Computed values

SrCu2O3 (Pmmn), (100) surface, 6.0 Å film
functional: DFT-r2SCAN
remark: doubtful
γ_surf: 1.03 J m-2

NaC (I41/acd), (110) surface, 9.6 Å film
functional: DFT-PBE
ionization potential (IP): 4.88 eV

LuY (R-3m)
functional: MACE-MPA-0 (machine-learned potential)
formation energy: 0.04 eV per atom

(110) B2 RuTi surface (Pm-3m, no. 221), 6.5 Å thin film
functional: DFT-PBE
DOS near EF (about ±0.2 eV): 0.718 states/eV per atom

Hf2 O8 Si1 Sn1 (I-4m2, no. 119)
functional: DFT-PBE
harmonic mean of the directional hole effective masses: 3.618 m0
Voigt–Reuss–Hill shear modulus: 61.32 GPa
modulus of elasticity (Hill average): 166.6 GPa
maximum zone-centre phonon frequency ω_max of the modelled cell: 914.7 cm⁻¹
energy of mixing ΔE_mix (reference states: HfSiO4 and HfSnO4, both in space group I41/amd): 33.71 meV per atom
VRH Poisson's ratio: 0.359

Al1 As3 Ga3 In2 P3 (P1, no. 1)
functional: PET-MAD-S 1.6+D3(BJ) (machine-learned potential)
compression modulus: 69 GPa

hexagonal HfB2, neutral interstitial H atom, 24 atoms/cell
functional: DFT-PBE
DOS near EF (about ±0.4 eV): 0.126 states/eV per atom

Mo3 Nb1 S5 Se3 (P3m1, no. 156)
functional: DFT (LDA)
DOS near EF (about ±0.4 eV): 0.199 states/eV per atom

periclase (MgO)
functional: DFT-r2SCAN
formation energy: -2.97 eV per atom
lab value: formation enthalpy -601.6 kJ/mol (298 K, microcrystal)

β-Mn2V2O7 (C2/m), (110) surface, 15.3 Å film
functional: DFT-r2SCAN
calculated band gap: 0.78 eV
lab value: bulk Mn2V2O7 (beta, monoclinic thortveitite-like, C2/m): band gap 1.75 eV (powder, UV-vis diffuse reflectance)

Mo1 Te4 W1 (P2_1/m, no. 11), neutral missing W atom, 24 atoms/cell
functional: PBE+D3(BJ)
DOS near EF (about ±0.4 eV): 0.484 states/eV per atom

TiSiO4 (P2), Cl substituting for O (site 2 of 6), 1 in 24
functional: DFT-r2SCAN
total spin moment per cell: 1 Bohr magnetons
maximum spin magnetic moment on a single atom: 0.278 Bohr magnetons

H4CdZnO4 (P2/m), sheet, 2 layers
functional: DFT (LDA)
conduction band minimum below the vacuum level: 2.19 eV

PbO (P4/nmm)
functional: MACE-MPA-0 (machine-learned potential)
remark: doubtful: it includes the strain energy of another functional's geometry
formation energy: -1.24 eV per atom
lab value: formation enthalpy -217.3 kJ/mol, or -1.126 eV/atom (litharge, 298 K)

Cl1 N1 Sr2 (R-3m, no. 166), In on the Sr site, site fraction 1/14
functional: DFT-PBEsol
remark: doubtful: it includes the strain energy of another functional's geometry
substitution energy E_sub: 2.02 eV

Cs1 I6 Rb1 Sn1 (F-43m, no. 216)
functional: revPBE
cell volume per atom: 54.1 Å³ per atom